{"formula": "KAsSeO₆(112̄0)", "sg": "P312, #149", "case": "thickness t = 7.3 Å", "xc": "DFT (PBEsol)", "E_vac − E_VBM [eV]": 7.26}
{"formula": "La4Ni3Sb8", "sg": "P-4m2", "case": "Bi substituting for Sb (site 3 of 4), 6.25% Bi", "xc": "DFT (PBEsol)", "remark": "doubtful", "DOS within ~0.4 eV of EF [states/eV per atom]": 0.627}
{"formula": "HfMn₈Al₃", "sg": "P3m1, #156", "case": "V_Al⁰ defect (next to 4 Al and 12 Mn), 36-atom simulation cell", "xc": "PBEsol+DMFT", "largest lasting magnetic moment of any d shell in the paramagnetic regime [μB]": 1.842, "highest instantaneous on-site magnetic moment of the d electrons [μB]": 2.666}
{"formula": "Pb₅SnS₃Se₃", "sg": "Pm, #6", "case": "Sn_Se⁰ defect (site 3 of 3), 24-atom cell, chemical potentials of the pure elements", "xc": "DFT (PBEsol)", "ΔEf [eV]": 2.50}
{"formula": "TiNi₂CuAl₂(010)", "sg": "Amm2, #38", "case": "thickness t = 8.5 Å", "xc": "HSE06 hybrid DFT", "calculated energy gap [eV]": 0.00}
{"formula": "Ti₂Co₂Cu(100)", "sg": "P4/mbm, #127", "case": "thickness t = 10.0 Å", "xc": "r2SCAN meta-GGA", "DOS within ~0.2 eV of EF [states/eV per atom]": 0.877}
{"formula": "La₂AsBi", "sg": "R3̄m, #166", "case": "S_Bi defect, 1/7 substitution", "xc": "r2SCAN meta-GGA", "ΔE_sub [eV]": -2.32}
{"formula": "ZrTi₃N", "sg": "Pm3̄m, #221", "case": "V_N⁰ defect, 35-atom simulation cell", "xc": "HSEsol", "DOS within ~0.4 eV of EF [states/eV per atom]": 0.660}
{"formula": "Ag₃Cu₂InSn₂", "sg": "Pm, #6", "case": "Au_Ag defect (next to 2 Ag, 4 Cu, 2 In and 3 Sn), 1/12 substitution", "xc": "HISS", "DOS within ~0.4 eV of EF [states/eV per atom]": 0.241}
{"formula": "Hf₂SnSe₆", "sg": "P3̄1m, #162", "case": "2D form, 3-layer-thick film", "xc": "HSE06+D3", "calculated energy gap [eV]": 0.78}
{"formula": "Fe5AgPt3Ni", "sg": "Pmm2", "xc": "PET-OMat-S (machine-learned potential)", "elastic Debye temperature θD [K]": 383.3}
{"formula": "TiTe", "sg": "P4/nmm, #129", "xc": "r2SCAN+D3(BJ)", "heat of formation [eV atom⁻¹]": -0.79}
{"formula": "Sc₂AuAg₃", "sg": "P4mm, #99", "xc": "r2SCAN+SOC", "DOS within ~0.4 eV of EF [states/eV per atom]": 0.370}
{"formula": "SnB₂O₃F₂", "sg": "P31m, #157", "case": "2D form, 2-layer-thick film", "xc": "mBEEF", "calculated energy gap [eV]": 0.00, "measured": "bulk SnB2O3F2 (P31m): band gap = 5.1 eV (powder, UV-vis reflectance)"}
{"formula": "YWN3", "sg": "Pm", "case": "C substituting for N (site 2 of 3), 1 in 21", "xc": "r2SCAN meta-GGA", "calculated maximum gap around the Fermi energy [eV]": 0.843, "calculated E_gap (HOMO-LUMO) [eV]": 0.843}
{"formula": "HfAgGe2", "sg": "P4/nmm", "case": "(100) surface, 5.8 Å film", "xc": "rev-vdW-DF2", "electron work function [eV]": 4.59}
{"formula": "Sb2AsS2", "sg": "C2/m", "case": "Mn substituting for Sb (3-fold site), 1 in 12", "xc": "SevenNet-l3i5+D3(BJ) (machine-learned potential)", "ΔE_sub [eV]": 0.28}
{"formula": "NaAlSe₂(001)", "sg": "C2/m, #12", "case": "thickness t = 11.3 Å", "xc": "TM", "remark": "doubtful: it includes the strain energy of another functional's geometry", "specific surface energy [J/m^2]": 0.49}
{"formula": "YScZr₆Cu₄", "sg": "I4mm, #107", "xc": "HSE06 hybrid DFT", "DOS within ~0.4 eV of EF [states/eV per atom]": 0.683, "Voigt–Reuss–Hill shear modulus [GPa]": 44.63, "aggregate Young's modulus Y (VRH) [GPa]": 115.4, "ν_VRH": 0.292, "polycrystalline longitudinal elastic wave velocity vl [km/s]": 4.862, "shear sound speed (polycrystalline) [km/s]": 2.633}
{"formula": "Pu₄SbP₃", "sg": "Pm3̄m, #221", "xc": "HSE12s", "DOS within ~0.4 eV of EF [states/eV per atom]": 0.946, "spin polarization around the Fermi energy [%]": 92.14, "largest atomic spin magnetic moment [μB]": 4.914}
{"formula": "Al2Ge2O7", "sg": "Fd-3m", "xc": "MACE-MPA-0 (machine-learned potential)", "Voigt–Reuss–Hill shear modulus [GPa]": 82.49, "aggregate Young's modulus Y (VRH) [GPa]": 219.6, "elastic stiffness constant C11 [GPa]": 500.3, "elastic stiffness constant C12 [GPa]": 75.19, "elastic stiffness constant C44 [GPa]": 38.30, "maximum zone-centre vibrational frequency of the computational cell [1/cm]": 868.5}
{"formula": "Ca₂Mg₃Ag(101̄0)", "sg": "P6₃/mmc, #194", "case": "thickness t = 15.8 Å", "xc": "HISS", "DOS within ~0.2 eV of EF [states/eV per atom]": 0.583}
{"formula": "Pd5Sn", "sg": "C2/m", "case": "(100) surface, 12.4 Å film", "xc": "rev-vdW-DF2", "electron work function [eV]": 4.76}
{"formula": "MnSnSb₂O₈", "sg": "Cmmm, #65", "case": "Oᵢ⁰ defect, 24-atom simulation cell", "xc": "HISS", "remark": "not the ground state", "net spin magnetization integrated over the cell [μB]": 10, "largest atomic spin magnetic moment [μB]": 4.357}
{"formula": "2H-NbSe₂", "sg": "P6₃/mmc, #194", "xc": "v2-sregTM", "DOS within ~0.4 eV of EF [states/eV per atom]": 0.727}
{"formula": "NbFeSe₂", "sg": "P2₁/c, #14", "case": "2D form, 2-layer-thick film", "xc": "r2SCAN+D3(BJ)", "mean nearest-neighbour (NN) spacing [Å]": 2.467, "out-of-plane distance between the outermost atoms [Å]": 10.77, "average interlayer distance d [Å]": 6.653}
{"formula": "Ca₂PdO₄", "sg": "Fd3̄m, #227", "xc": "DFT (PBEsol)", "atomic volume [Å3/atom]": 14.0}
{"formula": "Mo₃ReS₄Se₄", "sg": "Pmm2, #25", "case": "Hᵢ⁰ defect, 24-atom cell, chemical potentials of the pure elements", "xc": "DFT-LDA", "remark": "doubtful: it includes the strain energy of another functional's geometry", "ΔEf [eV]": 0.99}
{"formula": "ZrCuAl", "sg": "P-62m", "xc": "BEEF-vdW", "DOS within ~0.2 eV of EF [states/eV per atom]": 0.443}
{"formula": "In2Ga3BAs6", "sg": "Pm", "xc": "PBEsol+D3(BJ)", "remark": "doubtful: it includes the strain energy of another functional's geometry", "mixing enthalpy with respect to Pm In₅BAs₆ and Pm Ga₅BAs₆ [meV per atom]": 17.25}
{"formula": "TiV₃C₂AsP", "sg": "Cm, #8", "xc": "PET-OMat-S (machine-learned potential)", "heat of formation [eV atom⁻¹]": -0.72}
{"formula": "Ba₂TiNbO₆", "sg": "Fm3̄m, #225", "case": "Pt_Ti defect, 1/4 substitution", "xc": "DFT (PBEsol)", "ΔE_sub [eV]": 7.89}